First-principles data

## Ti3SeS in Cmcm
r²SCAN results
remark: without LO-TO splitting
maximum zone-center phonon frequency (no LO-TO splitting): 367 cm^-1

## CuNiSn4 in P4/mmm
BEEF-vdW results
formation enthalpy: -0.04 eV/atom

## β-tin in I4₁/amd, -3.6% strain applied along the [100] axis
r²SCAN results
minimum optical phonon frequency ω_min at the Γ point (imaginary modes negative): 42.40 cm^-1
electron-phonon mass enhancement parameter λ: 0.868
electron MFP at room temperature: 8.266 nm
experiment: unstrained Sn (I41/amd): electron–phonon coupling constant = 0.72 (tunnelling)

## L12 FePd3 in Pm-3m, +4.5% biaxial strain in the (110) plane, other dimensions held
SevenNet-l3i5 (machine-learned potential) results
remark: without LO-TO splitting
maximum zone-center phonon frequency (no LO-TO splitting): 213 cm^-1

## Sr₂Hf₃O₈ in C2/m
GGA-PBEsol results
B0: 117 GPa

## CuSiSO₂ in Pmc2₁
PBEsol+D3 results
remark: doubtful: the run may have ended in a false, metastable or unconverged electronic or spin state
magnetic moment: 0.00 μ_B/atom

## Li₂CrOCl₅ in Cm
r²SCAN results
formation enthalpy: -1.54 eV/atom

## Mg₂CdZn₃O₆ in P3m1, (10-10) plane strained biaxially by +0.8%
GGA-PBEsol results
calculated minimum direct energy gap: 1.228 eV

## Ra₂LaBiO₆ in C2/m
LDA results
calculated minimum direct energy gap: 2.185 eV

## Ga₄Al₃N₇ in R3m
PET-OMAD-S (machine-learned potential) results
cell volume per atom: 11.0 Å^3/atom

## β-PdCu
PET-OMAD-S (machine-learned potential) results
cell volume per atom: 13.0 Å^3/atom
experiment: volume = 13.34 Å³/atom (diffraction)

## ZrIr2Ga in I4/mmm, on the lattice of TiIr2Ga
r²SCAN results
resistivity ρ at 300 K: 10.0 μΩ·cm

## Ca₂Co₂BSi in C2/m
PET-OMat-S (machine-learned potential) results
largest normal-mode wavenumber at the simulation cell's Brillouin-zone center: 787.1 cm^-1

## CaMg₃H₄As₄ in P2
r2SCANh results
calculated minimum direct energy gap: 1.938 eV

## HfMoGe in Pnma, biaxially strained by +1% in the (010) plane, cell otherwise fixed
HSE results
density of states N(E) averaged over approximately EF ± 0.4 eV: 0.339 states/eV per atom
E(ε) − E(0): 4.597 meV per atom
mean biaxial stress (tension positive): 4.227 GPa

## Ga₃BN₂P₂ in P3m1, lattice fixed to that of Al₃BN₂P₂
HSE results
minimum optical phonon frequency ω_min at the Γ point (imaginary modes negative): 68.29 cm^-1

## BeHgZnS₃ in Imm2, biaxially strained by +1.5% in the (100) plane, cell otherwise fixed
WC results
calculated minimum direct energy gap: 1.066 eV

## SrZrCo₂ in P4/mmm
r²SCAN results
cell volume per atom: 19.7 Å^3/atom

## La₃YSe₆ in P3m1
r²SCAN results
cell volume per atom: 29.5 Å^3/atom

## Cd₂Si₃GeO₁₀ in P-1
GGA-PBEsol results
B0: 152 GPa

## Ti₃Al₅ in Cmmm
GGA-PBEsol results
density of states N(E) averaged over approximately EF ± 0.2 eV: 0.677 states/eV per atom

## Rb₂SiH₆ in Fm-3m
r²SCAN results
volumetric mass density: 2.559 g/cm3
average distance from each atom to its closest neighbor: 1.892 Å
cell parameter a: 8.104 Å
Rb-site bond length averaged over the 12 nearest neighbours: 2.896 Å
experiment: a = 8.157 Å (powder X-ray diffraction)

## MgZnAl in P-62m
r²SCAN results
cell volume per atom: 17.5 Å^3/atom

## HgZnSSe in R3m
GGA-PBEsol results
B0: 62 GPa

## Cd₂MgSe₂Te in Immm, lattice fixed to that of Pb₂MgSe₂Te
r²SCAN results
density of states N(E) averaged over approximately EF ± 0.2 eV: 0.077 states/eV per atom

## Fr₂CaTe₂ in Ibam
r²SCAN results
CBM effective mass: 0.27 mₑ

## AgSn₂ in Fm-3m
HSEsol results
remark: without LO-TO splitting
maximum zone-center phonon frequency (no LO-TO splitting): 122 cm^-1

## Ga₄PAs₂Sb in I-4, -2% strain applied along the [110] axis
GGA-PBEsol results
minimum optical phonon frequency ω_min at the Γ point (imaginary modes negative): 68.97 cm^-1

## In2Ga4AlSb7 in Imm2
PET-OMAD-S+D3(BJ) (machine-learned potential) results
cell volume per atom: 29.2 Å^3/atom

## RhSn₂ in I4/mcm
OFR2 results
density of states N(E) averaged over approximately EF ± 0.2 eV: 0.386 states/eV per atom

## Ti₂SSe₃ in P-1
TASK results
calculated energy gap: 0.00 eV

## CsRb2KF4 in Imm2
HSE results
calculated minimum direct energy gap: 6.700 eV